KCl
functional: rev-vdW-DF2
remark: without LO-TO splitting
maximum zone-center phonon frequency (no LO-TO splitting): 147 1/cm
experimental value: highest zone-centre phonon = 145.4 cm⁻¹

chalcopyrite GaCuS$_{2}$
functional: HSE06+D3
elastic tensor component C$_{33}$: 122 GPa
elastic tensor component C$_{44}$: 52.9 GPa
elastic tensor component C$_{66}$: 53.3 GPa

beta-Mo$_{2}$Bi$_{2}$O$_{9}$
functional: rev-vdW-DF2
enthalpy of formation: -1.85 eV/atom

antigorite m = 17 (Mg$_{48}$Si$_{34}$O$_{147}$H$_{62}$)
functional: r2SCANh
enthalpy of formation: -2.48 eV/atom
experimental value: formation enthalpy = -70942 kJ/mol (antigorite, 298 K, natural sample A, slight iron content, drop solution calorimetry)

pyrochlore Zr$_{2}$Nd$_{2}$O$_{7}$
functional: r2SCANh
remark: 4f levels left out
calculated smallest direct band-gap energy E$_{g}$,dir: 5.01 eV

Cu$_{2}$O$_{5}$S [C2/m, monoclinic]
functional: HSE06
calculated E$_{g}$: 3.48 eV

Cu$_{3}$Ba$_{2}$NaS$_{5}$ [C2/m, monoclinic]
functional: RPBE
calculated smallest direct band-gap energy E$_{g}$,dir: 0.97 eV

rock-salt TmAs
functional: HSEsol
average volume per atom: 22.7 Å³/atom
experimental value: volume = 23.28 Å³/atom (diffraction)

Tl$_{3}$AsSe$_{3}$ [R3m, rhombohedral]
functional: r2SCAN
modulus of elasticity in shear (isotropic): 5.24 GPa
isotropic modulus of elasticity E: 14.4 GPa
isotropic Poisson's ratio: 0.371
elastic tensor component C$_{11}$: 24.6 GPa
elastic tensor component C$_{12}$: 14.6 GPa
elastic tensor component C$_{13}$: 15.7 GPa
experimental value: C11 = 33.9 GPa (acoustic velocity)

YTe$_{3}$ [Cmcm, orthorhombic]
functional: r2SCAN+rVV10
atomization energy per atom: 4.05 eV/atom

Cu$_{2}$Y [Imma, orthorhombic]
functional: HSE06
average volume per atom: 18.2 Å³/atom
experimental value: volume = 18.07 Å³/atom (diffraction)

B2 RuSc
functional: LDA
average volume per atom: 15.4 Å³/atom
experimental value: volume = 16.43 Å³/atom (diffraction)

NiTa2O6 [P42/mnm]
functional: r2SCAN
remark: in its own antiferromagnetic order
net magnetization: 0.00 μB per atom

half-Heusler MnPtSn [F-43m]
functional: PBE
a-axis length: 6.216 Å
experimental value: a = 6.25 Å (cubic half-Heusler, 300 K, powder XRD)

OsSb2 [Pnnm]
functional: vdW-DF2
enthalpy of formation: 0.15 eV/atom
experimental value: formation enthalpy = -0.0767 eV/atom (powder, high-temperature direct synthesis calorimetry)

ZrCl$_{4}$ [P2/c, monoclinic]
functional: PBE+D3
a-axis length: 6.348 Å
lattice parameter b: 7.434 Å
c lattice constant: 6.219 Å
lattice parameter β: 108.66 deg
experimental value: a = 6.361, b = 7.407, c = 6.256 Å (X-ray diffraction, on the paper's own axes)

rock-salt VO
functional: rev-vdW-DF2
calculated smallest direct band-gap energy E$_{g}$,dir: 0.64 eV

CdI2-type ZrSe$_{2}$
functional: r2SCAN
average volume per atom: 26.8 Å³/atom

Ag$_{8}$GeS$_{6}$ [Pna2$_{1}$, orthorhombic], on the r2SCAN structure
functional: HSE06
calculated E$_{g}$: 1.54 eV
experimental value: band gap = 1.39 eV (single crystal, photocurrent quantum yield spectra)

ZnWO4 [P2/c]
functional: r2SCAN+rVV10
longitudinal sound speed: 5.58 km s⁻¹
transverse acoustic velocity: 2.74 km s⁻¹
Debye temperature θ$_{D}$: 410 K

C15 Ir$_{2}$Gd
functional: PBE0
a-axis length: 7.552 Å
experimental value: a = 7.55 Å (C15 Cu2Mg type)

zinc-blende CdSe [F-43m, cubic]
functional: r2SCANh
average volume per atom: 28.7 Å³/atom
experimental value: CdSe (P63mc): volume = 28.05 Å³/atom (diffraction)

MoNa$_{3}$O$_{4}$Cl [P4/nmm, tetragonal]
functional: PBE+U
a-axis length: 7.591 Å
c lattice constant: 5.404 Å
experimental value: a = 7.494, c = 5.341 Å (296 K, diffraction)

hcp Y [P63/mmc]
functional: HSEsol
average volume per atom: 32.8 Å³/atom
experimental value: volume = 33.18 Å³/atom (diffraction)